Calculated properties

HSE06 gives Ag<sub>3</sub>PS<sub>4</sub> (silver thiophosphate) (Pmn2<sub>1</sub>) an a-axis lattice constant of 7.740 Å, a b-axis lattice constant of 6.872 Å, a cell length c of 6.585 Å, a calculated density of 4.578 g/cm3, a mean nearest-neighbour (NN) spacing of 2.234 Å and a shortest P–X distance (X in the first shell) of 2.038 Å. Experiment gives Ag3PS4 (Pmn21) a = 7.638, b = 6.853, c = 6.498 Å (single crystal, 296 K, single-crystal XRD, on the paper's own axes).